Simulation summary

1. Ta2YN4 (Cmcm), As atom occupying a N lattice site (As_N) (next to 3 Ta and 2 Y), 1 of 24 replaced: PBEsol density of electronic states g(E) within roughly 0.4 eV on either side of the Fermi level 0.181 states/eV per atom
2. Pd5MnAs (P4/mmm): LDA (VWN) density of electronic states g(E) within roughly 0.4 eV on either side of the Fermi level 0.356 states/eV per atom, spin polarization near the Fermi level 35.31 %, largest atomic spin magnetic moment 3.916 Bohr magnetons
3. V2Ti5HfN4 (Pm): PBEsol density of electronic states g(E) within roughly 0.4 eV on either side of the Fermi level 0.565 states/eV per atom
4. Ti3Nb2C2N3 (I4/mmm), P substituting for N (next to 2 Nb and 4 Ti), 1 in 15: PBEsol density of electronic states g(E) within roughly 0.4 eV on either side of the Fermi level 0.381 states/eV per atom
5. TiNb2Mo3 (Cmm2), neutral Mo vacancy (next to 8 Mo), 24-atom cell: WC density of electronic states g(E) within roughly 0.4 eV on either side of the Fermi level 1.098 states/eV per atom
6. Li3SrNb4O12 (Im-3), neutral Sr-on-Li antisite, 40-atom cell: HISS density of electronic states g(E) within roughly 0.4 eV on either side of the Fermi level 0.155 states/eV per atom
7. Ni3PtGeSi3 (R3), neutral Si vacancy (V_Si), periodic cell with 32 atoms: vdW-DF-cx density of electronic states g(E) within roughly 0.4 eV on either side of the Fermi level 0.385 states/eV per atom
8. RuSr2LiO6 (Fm-3m), neutral Sr vacancy (V_Sr), periodic cell with 40 atoms: LAK density of electronic states g(E) within roughly 0.4 eV on either side of the Fermi level 0.401 states/eV per atom
9. Ni5AlPt8Hf2 (C2/m), closely spaced impurity pair: r2SCAN density of electronic states g(E) within roughly 0.4 eV on either side of the Fermi level 0.685 states/eV per atom, spin polarization near the Fermi level -38.04 %, net magnetic moment of the simulation cell (spin only) 7.82 Bohr magnetons, largest atomic spin magnetic moment 0.951 Bohr magnetons
10. Mn2YGe2 (I4/mmm): optB88-vdW density of electronic states g(E) within roughly 0.4 eV on either side of the Fermi level 0.764 states/eV per atom, spin polarization near the Fermi level -17.13 %, largest atomic spin magnetic moment 2.376 Bohr magnetons; vs experimental value: ordered moment 2.23 μB (for Mn, 2 K, neutron powder diffraction)
11. GaY4AsS2 (P2/m), neutral As vacancy (V_As), periodic cell with 32 atoms: r2SCAN density of electronic states g(E) within roughly 0.4 eV on either side of the Fermi level 0.332 states/eV per atom
12. Pd2AuIn (P4/mmm), neutral Au vacancy, 32-atom cell: r2SCAN density of electronic states g(E) within roughly 0.4 eV on either side of the Fermi level 0.241 states/eV per atom
13. MoTiZr3C5 (Cm): TM density of electronic states g(E) within roughly 0.4 eV on either side of the Fermi level 0.252 states/eV per atom
14. WPt3 (P63/mmc), Ta substituting for W, 1 in 6: MS1 density of electronic states g(E) within roughly 0.4 eV on either side of the Fermi level 0.535 states/eV per atom
15. YMg2 (I41/amd): vdW-DF2 density of electronic states g(E) within roughly 0.4 eV on either side of the Fermi level 0.996 states/eV per atom
16. Ag8Pd (I4/mmm), neutral Ag vacancy (V_Ag) (next to 11 Ag and 1 Pd), periodic cell with 27 atoms: r2SCAN density of electronic states g(E) within roughly 0.4 eV on either side of the Fermi level 0.239 states/eV per atom
17. Ga4Pt6La (P-6m2): HISS density of electronic states g(E) within roughly 0.4 eV on either side of the Fermi level 0.322 states/eV per atom
18. copper molybdate-III: OFR2 (remark: not the ground state) density of electronic states g(E) within roughly 0.4 eV on either side of the Fermi level 0.127 states/eV per atom, spin polarization near the Fermi level -4.60 %, largest atomic spin magnetic moment 0.605 Bohr magnetons
19. Al3AuY3Ge2 (P31m), Sr atom occupying an Y lattice site (Sr_Y), 1 of 9 replaced: r2SCAN+D3(BJ)-ATM density of electronic states g(E) within roughly 0.4 eV on either side of the Fermi level 0.401 states/eV per atom
20. Ru5Al6 (C2/m), neutral Ru vacancy (site 3 of 3), 33-atom cell: PBEsol (remark: doubtful: it relaxed to a cell whose proportions differ from the given one's by over 8%) density of electronic states g(E) within roughly 0.4 eV on either side of the Fermi level 0.663 states/eV per atom
21. Sc6PAs5 (C2/m), Ge substituting for As (site 3 of 3), 1 in 20: HSE06 density of electronic states g(E) within roughly 0.4 eV on either side of the Fermi level 0.108 states/eV per atom
22. Zn4LaMg8 (I4/mmm), neutral H interstitial (H_i), periodic cell with 52 atoms: LDA (remark: doubtful) density of electronic states g(E) within roughly 0.4 eV on either side of the Fermi level 0.304 states/eV per atom
23. Ag3Pt (Pm-3m), Mg atom occupying an Ag lattice site (Mg_Ag), 1 of 24 replaced: HSE06 density of electronic states g(E) within roughly 0.4 eV on either side of the Fermi level 0.207 states/eV per atom
24. MgRh2Al (P4/mmm), neutral Rh-on-Mg antisite, 32-atom cell: v2-sregTM density of electronic states g(E) within roughly 0.4 eV on either side of the Fermi level 0.428 states/eV per atom